Calculated properties

Q: What does GGA-PBEsol give for Hf$_2$CN$_4$ in P$\bar{3}$m1 (remark: without LO-TO splitting)?
A: The highest Γ-point phonon frequency is 2086 cm-1.

Q: What does HSE06 hybrid DFT give for MgAgAl$_4$ in C2/m (ε$_{biax}$ = +0.8% in the (001) plane) (remark: without LO-TO splitting)?
A: The highest Γ-point phonon frequency is 315 cm-1.

Q: What does PET-OMAD-S (machine-learned potential) give for RuGe$_2$ in C2/m (at a pressure of 5 GPa) (remark: without LO-TO splitting)?
A: The highest Γ-point phonon frequency is 349 cm-1.

Q: What does CHGNet 0.3.0 (machine-learned potential) give for CuInSSe in I212121 (remark: without LO-TO splitting)?
A: The highest Γ-point phonon frequency is 227 cm-1.

Task: estimate the GGA-PBEsol result for Mg$_2$CdZn$_2$Te$_5$ in I$\bar{4}$m2 (remark: without LO-TO splitting).
Answer: highest Γ-point phonon frequency 293 cm-1

Task: estimate the r²SCAN+D3(BJ) result for Eu2CuZn in R3m (remark: without LO-TO splitting).
Answer: highest Γ-point phonon frequency 199 cm-1

Task: estimate the MACE-MPA-0 (machine-learned potential) result for SrAlGaB2O7 in R3 (+3% biaxial strain in the (0001) plane, other dimensions held) (remark: without LO-TO splitting).
Answer: highest Γ-point phonon frequency 1178 cm-1

Task: estimate the r2SCAN meta-GGA result for Heusler ScCu2In in Fm-3m (-2% biaxial strain in the (001) plane) (remark: without LO-TO splitting).
Answer: highest Γ-point phonon frequency 247 cm-1

Q: What does rVV10 give for trifluorosilane in Cmc2$_1$ (at a pressure of 4.5 GPa) (remark: without LO-TO splitting)?
A: The highest Γ-point phonon frequency is 2382 cm-1.

Task: estimate the MACE-MPA-0 (machine-learned potential) result for NbMo4Pt2Rh in P-4m2 (remark: without LO-TO splitting).
Answer: highest Γ-point phonon frequency 187 cm-1

Q: What does HSE06 hybrid DFT give for ZnZr$_3$N in Pmmm (remark: without LO-TO splitting)?
A: The highest Γ-point phonon frequency is 609 cm-1.

Task: estimate the AM05 result for NiCu2 in I4/mmm (remark: without LO-TO splitting).
Answer: highest Γ-point phonon frequency 260 cm-1

Task: estimate the GGA-PBEsol result for Zr$_6$C$_3$N$_2$ in C2/m (remark: without LO-TO splitting).
Answer: highest Γ-point phonon frequency 644 cm-1

Q: What does GGA-PBEsol give for Hf$_3$NbN$_3$ in R3m (remark: without LO-TO splitting)?
A: The highest Γ-point phonon frequency is 587 cm-1.

Task: estimate the PET-OMat-S (machine-learned potential) result for Ti3AuN in P63/mmc (remark: without LO-TO splitting).
Answer: highest Γ-point phonon frequency 808 cm-1

Q: What does MACE-MPA-0 (machine-learned potential) give for SnGe2SiSe8 in P-4 (remark: without LO-TO splitting)?
A: The highest Γ-point phonon frequency is 377 cm-1.

Q: What does SevenNet-l3i5 (machine-learned potential) give for Ba$_2$CuO$_2$F$_2$ in I4/mmm (+1.8% shear, axes [110] and [001]) (remark: doubtful: the differences between the cells may be largely numerical noise or rounding; without LO-TO splitting)?
A: The highest Γ-point phonon frequency is 469 cm-1.

Q: What does GGA-PBEsol give for TiHf2V in F-43m (remark: without LO-TO splitting)?
A: The highest Γ-point phonon frequency is 184 cm-1.

Task: estimate the HSE06 hybrid DFT result for VPd in P4/mmm (remark: without LO-TO splitting).
Answer: highest Γ-point phonon frequency 250 cm-1

Task: estimate the GGA-PBEsol result for Cu4AlGaS6 in Cm (+2.4% biaxial strain in the (001) plane) (remark: without LO-TO splitting).
Answer: highest Γ-point phonon frequency 418 cm-1

Q: What does PET-OMat-S (machine-learned potential) give for YPd$_2$Al$_3$ in P6/mmm ((10$\bar{1}$0)-plane biaxial strain: +3%, cell clamped out of plane) (remark: without LO-TO splitting)?
A: The highest Γ-point phonon frequency is 402 cm-1.

Task: estimate the MACE-MPA-0 (machine-learned potential) result for Sc5C3N in P63mc (+1.5% shear strain between [0001] and [1-100]) (remark: without LO-TO splitting).
Answer: highest Γ-point phonon frequency 575 cm-1

Task: estimate the r2SCAN meta-GGA result for GaBAs$_2$ in P$\bar{4}$m2 (at a pressure of 3 GPa) (remark: without LO-TO splitting).
Answer: highest Γ-point phonon frequency 631 cm-1

Q: What does r2SCAN meta-GGA give for CsLaSTe in R3m (remark: without LO-TO splitting)?
A: The highest Γ-point phonon frequency is 201 cm-1.

Task: estimate the PET-MAD-S 1.6 (machine-learned potential) result for W$_2$ZnO$_4$ in Fd$\bar{3}$m (remark: without LO-TO splitting).
Answer: highest Γ-point phonon frequency 714 cm-1

Q: What does HSE06 hybrid DFT give for YInO3 in Pnma (remark: without LO-TO splitting)?
A: The highest Γ-point phonon frequency is 642 cm-1.
Experiment gives YInO3 (P63cm) a highest zone-centre phonon of 611 cm⁻¹ (powder, 295 K, Raman).

Q: What does PET-OMat-S (machine-learned potential) give for CaAgAl$_4$Ge$_2$ in R$\bar{3}$m (remark: without LO-TO splitting)?
A: The highest Γ-point phonon frequency is 283 cm-1.

Task: estimate the GGA-PBEsol result for half-Heusler ScRhTe (ε$_{biax}$ = +0.75% in the (001) plane) (remark: without LO-TO splitting).
Answer: highest Γ-point phonon frequency 227 cm-1

Q: What does r2SCAN meta-GGA give for LiPF6 in Fm-3m (remark: without LO-TO splitting)?
A: The highest Γ-point phonon frequency is 818 cm-1.

Q: What does r2SCAN meta-GGA give for Nb$_2$Ni$_4$Al$_3$Ge$_3$ in I4/mmm (at a pressure of 5 GPa) (remark: without LO-TO splitting)?
A: The highest Γ-point phonon frequency is 350 cm-1.

Q: What does rev-vdW-DF2 give for B11 TiAu in P4/nmm (+0.8% uniaxial strain along [001]) (remark: without LO-TO splitting)?
A: The highest Γ-point phonon frequency is 286 cm-1.

Q: What does MACE-MPA-0 (machine-learned potential) give for TiVP in Pmmn (remark: doubtful; without LO-TO splitting)?
A: The highest Γ-point phonon frequency is 421 cm-1.